Calculated properties

We ran HSE06+D3 on AuNa2O2 (Ibam) and found that its highest magnetic moment on any atom is 0.18 μ_B, its magnetisation μ0M is 0.00 T and its energetic preference for ferromagnetism over the lowest-lying alternative ordering is -1 meV per magnetic atom.

When orthorhombic CrO4V is calculated with DFT (PBE), the highest magnetic moment on any atom is 2.24 μ_B, the magnetisation μ0M is 0.00 T and the energetic preference for ferromagnetism over the lowest-lying alternative ordering is -32 meV per magnetic atom. When it is measured, the ordered moment is 2.1 μB (CrO4V type, for Cr, neutron diffraction).

We ran r2SCAN meta-GGA on AlLi4Ni3O8 (C2/m) and found that its highest magnetic moment on any atom is 0.95 μ_B, its magnetisation μ0M is 0.27 T and its magnitude of the spin polarization at the Fermi level is 100 %.

We ran DFT (PBE) on MgMn2CrSe4 (I222) and found that its highest magnetic moment on any atom is 3.97 μ_B, its magnetisation μ0M is 0.00 T, its magnitude of the spin polarization at the Fermi level is 0.0 % and its energetic preference for ferromagnetism over the lowest-lying alternative ordering is -134 meV per magnetic atom.

When CoFO3Sr2 (P-1) is calculated with r2SCAN meta-GGA, the highest magnetic moment on any atom is 2.64 μ_B, the magnetisation μ0M is 0.00 T and the energetic preference for ferromagnetism over the lowest-lying alternative ordering is -91 meV per magnetic atom. Measurements on CoFO3Sr2 (alloy, I4/mmm) find an ordered moment of 3.18 μB (for Co, 3 K, neutron powder diffraction).

When Ba2CoMnO6 (P6_3mc) is calculated with r²SCAN+U, the highest magnetic moment on any atom is 2.54 μ_B and the magnetisation μ0M is 0.00 T.

We ran r2SCAN meta-GGA on MnFeAs (P-62m) and found that its highest magnetic moment on any atom is 3.74 μ_B, its magnetisation μ0M is 0.00 T, its magnitude of the spin polarization at the Fermi level is 0.0 % and its energetic preference for ferromagnetism over the lowest-lying alternative ordering is -5 meV per magnetic atom. As measured, MnFeAs (P4/nmm) has an ordered moment of 3.6 μB (for Mn, neutron diffraction).

When MnO5Si2 (C2/c) is calculated with HSE06 hybrid DFT, the highest magnetic moment on any atom is 4.18 μ_B, the magnetisation μ0M is 0.00 T and the energetic preference for ferromagnetism over the lowest-lying alternative ordering is -3 meV per magnetic atom.

We ran r²SCAN+U on CrF6KPd (R-3m) and found that its highest magnetic moment on any atom is 2.42 μ_B and its magnetisation μ0M is 0.00 T.

We ran PBE+U on CrMnO4 (P2_1/c) and found that its highest magnetic moment on any atom is 2.82 μ_B, its magnetisation μ0M is 1.00 T, its magnitude of the spin polarization at the Fermi level is 100 % and its energetic preference for ferromagnetism over the lowest-lying alternative ordering is 31 meV per magnetic atom. When Mn0.5Cr0.5O2 (alloy, orthorhombically distorted rutile, CaCl2 type, Pnnm) is measured, the saturation moment per atom is 0.107 μB.

When Br2Mn (Pnnm) is calculated with r²SCAN+U, the highest magnetic moment on any atom is 4.55 μ_B, the magnetisation μ0M is 0.00 T and the energetic preference for ferromagnetism over the lowest-lying alternative ordering is -25 meV per magnetic atom. Experiment gives Br2Mn (trigonal, P-3m1) an ordered moment of 5 μB (for Mn, 1.35 K).

When YCrS3 (Pnma) is calculated with r2SCAN meta-GGA (remark: the magnetic order is undecided), the highest magnetic moment on any atom is 2.73 μ_B, the magnetisation μ0M is 0.37 T and the energetic preference for ferromagnetism over the lowest-lying alternative ordering is 0.0 meV per magnetic atom.

We ran DFT (PBE) on FeSc2 (I4/mcm) and found that its highest magnetic moment on any atom is 1.20 μ_B, its magnetisation μ0M is 0.11 T, its magnitude of the spin polarization at the Fermi level is 23 % and its energetic preference for ferromagnetism over the lowest-lying alternative ordering is 2 meV per magnetic atom.

When Cu3K2O6Sc (R-3m) is calculated with r2SCAN meta-GGA, the highest magnetic moment on any atom is 0.56 μ_B, the magnetisation μ0M is 0.00 T and the energetic preference for ferromagnetism over the lowest-lying alternative ordering is -1 meV per magnetic atom.

When AuK3Mn2O4 (P4/mmm) is calculated with r2SCAN meta-GGA, the highest magnetic moment on any atom is 3.00 μ_B, the magnetisation μ0M is 0.00 T and the energetic preference for ferromagnetism over the lowest-lying alternative ordering is -181 meV per magnetic atom.

We ran r2SCAN meta-GGA on B2FeMo2 (P4/mbm) and found that its highest magnetic moment on any atom is 2.55 μ_B, its magnetisation μ0M is 0.00 T, its magnitude of the spin polarization at the Fermi level is 0.0 % and its energetic preference for ferromagnetism over the lowest-lying alternative ordering is -88 meV per magnetic atom.